According to r²SCAN, GeSi5C5Sn [P3m1, #156] has a volume of 12.6 Å³ per atom. Experiment gives AgCd (Pm-3m) a volume of 18.46 Å³/atom (diffraction). At the r2SCAN+D3(BJ)-ATM level, AgCd [P4/mmm] shows a volume of 18.4 Å³ per atom.